geikielite (magnesium titanate) by a learned potential, quasi-harmonic to first order, on a structure that the potential relaxed and DFT didn't -> α_L (directional avg., 300 K, ML potential) 8.0 10⁻⁶/K, linear thermal expansivity α averaged over 300–1000 K with a machine-learned force field 9.8 10⁻⁶/K, Grüneisen parameter γ at 300 K (MLIP) 1.42, thermal pressure coefficient at 300 K from a machine-learning potential 4.17 MPa/K, a-axis CTE at 300 K (MLIP) 6.8 10⁻⁶/K, α_b (300 K, MLIP) 6.8 10⁻⁶/K [experiment: linear thermal expansion coefficient 9.2 10⁻⁶/K (313 to 673 K, commercial dielectric ceramic grade), linear thermal expansion coefficient 7.9 10⁻⁶/K (powder, in the basal plane, 298 to 473 K, high-temperature XRD)]
TiGeO₄ [Cmmm, orthorhombic] by a learned potential, quasi-harmonic to first order, on a structure that the potential relaxed and DFT didn't -> α_L (directional avg., 300 K, ML potential) 6.3 10⁻⁶/K, linear thermal expansivity α averaged over 300–1000 K with a machine-learned force field 7.8 10⁻⁶/K, Grüneisen parameter γ at 300 K (MLIP) 1.50, thermal pressure coefficient at 300 K from a machine-learning potential 4.48 MPa/K, a-axis CTE at 300 K (MLIP) 9.1 10⁻⁶/K, α_b (300 K, MLIP) 5.1 10⁻⁶/K
Al₂CaSi₆O₁₆ [P1, triclinic] by a learned potential, quasi-harmonic to first order, on a structure that the potential relaxed and DFT didn't -> α_L (directional avg., 300 K, ML potential) 0.47 10⁻⁶/K, linear thermal expansivity α averaged over 300–1000 K with a machine-learned force field 1.8 10⁻⁶/K, Grüneisen parameter γ at 300 K (MLIP) 0.050, thermal pressure coefficient at 300 K from a machine-learning potential 0.09 MPa/K
LiScSiO4 [Pnma] by a learned potential, quasi-harmonic to first order, on a structure that the potential relaxed and DFT didn't -> α_L (directional avg., 300 K, ML potential) 10.1 10⁻⁶/K, linear thermal expansivity α averaged over 300–1000 K with a machine-learned force field 12.0 10⁻⁶/K, Grüneisen parameter γ at 300 K (MLIP) 1.296, thermal pressure coefficient at 300 K from a machine-learning potential 3.44 MPa/K, a-axis CTE at 300 K (MLIP) 9.5 10⁻⁶/K, α_b (300 K, MLIP) 9.1 10⁻⁶/K